- Ga₂Pu (space group P6/mmm), +2.25% biaxial strain in the (11-20) plane: WC magnetic moment per atom 1.87 μB/atom
- TaSeS (space group R3m), R3m order with 15% unlike pairs: r2SCAN+D3(BJ) DOS within ~0.4 eV of E_F 0.619 states/eV per atom
- TaTiSi4 (space group P2/c), -0.75% biaxial strain in the (100) plane: PET-OMat-S (machine-learned potential) E(ε) − E(0) 1.872 meV atom⁻¹, mean in-plane stress (negative in compression) -2.784 GPa
- Pt₂Ta (space group Fd3̄m): MACE-MPA-0 (machine-learned potential) mean atomic volume 16.4 Å³ per atom [observed: Pt2Ta (Cmcm): volume = 15.90 Å³/atom (diffraction)]